W3Zr2Si4 (space group C2/m)
functional: MACE-MPA-0 (machine-learned potential)
formation energy from the elements: -0.02 eV/atom

pyrite-type PtSb2 (space group Pa-3)
functional: PET-MAD-S 1.6 (machine-learned potential)
remark: without LO-TO splitting
highest phonon wavenumber at q = 0 (without LO–TO splitting): 197 cm-1
experiment: highest zone-centre phonon 202 cm⁻¹ (single crystal, 295 K, far-infrared reflectivity)

ordered Hf0.5Zr0.5Se2, 2D sheet, uniaxial Δa/a_0 = +3%, with a the shortest lattice vector
functional: DFT (PBEsol)
lattice constant a: 3.845 angstrom
b-axis lattice constant: 6.402 angstrom
mean distance to the closest neighbouring atom: 2.658 angstrom
thickness d from the bottommost to the topmost atom: 3.114 angstrom
minimum first-shell distance around Hf: 2.649 angstrom
largest Hf–ligand distance in the first coordination shell: 2.679 angstrom

monoclinic Sn4AuIn4Ag (space group No. 5), +0.8% isotropic strain within the (010) plane
functional: PET-OMat-S (machine-learned potential)
volume per atom: 26.2 A^3/atom

AlTa3C2 MAX phase
functional: DFT-LDA
remark: doubtful: it includes the strain energy of another functional's geometry
formation energy from the elements: -0.62 eV/atom

příbramite (copper antimony diselenide) (space group No. 62), +1.2% isotropic strain within the (010) plane
functional: DFT (PBE)
volume per atom: 25.0 A^3/atom

rhombohedral yttrium orthoaluminate (space group No. 148), under 2 GPa pressure
functional: DFT (PBEsol)
relative volume change: -1.091 %

trigonal ordered Mg0.5Zn0.5O (space group No. 156), -1.5% uniaxial deformation along [11-20]
functional: DFT (PBE)
theoretical E_gap: 1.36 eV
experiment: Mg0.5Zn0.5O (alloy): band gap 4.5 eV (film, metastable solid solution)

trigonal AuAgI2 (space group No. 156)
functional: PET-OMAD-S (machine-learned potential)
compression modulus: 40 GPa

cubic ordered Zn2Sn0.5Si0.5O4 (space group No. 216)
functional: revTPSS
harmonic average of the effective mass of holes over crystal directions: 2.310 m_0

rhombohedral Ge3C (space group No. 160)
functional: DFT (PBEsol)
volume per atom: 17.3 A^3/atom

monoclinic Sn3S2Se4 (space group No. 12)
functional: PBE+D3(BJ)
remark: doubtful
mean high-frequency relative permittivity: 11.13
zero-frequency electronic refractive index (directional average): 3.336